First-principles data

1. tetragonal barium indate (Ba2In2O5) (I-42m, #121): r2SCAN+D3(BJ) volume 17.2 Å³ per atom; vs experiment: Ba2In2O5 (Ima2): volume = 16.97 Å³/atom (diffraction)
2. cubic ordered Cd0.5Zn0.5Rh (Fm-3m, #225): r2SCAN density of states within about 0.2 eV of the Fermi level 0.673 states/eV per atom
3. VP (P-6m2): r2SCAN density 5.133 g/cm³, mean distance to the nearest neighbour 2.390 Å, lattice constant a 3.123 Å, lattice constant c 3.138 Å, mean distance from V to its 6 nearest neighbours 2.390 Å; vs experiment: VP (P63/mmc): density = 5 g/cm³ (X-ray)
4. monoclinic YScSn2 (Pm, #6): vdW-DF-cx volume 25.1 Å³ per atom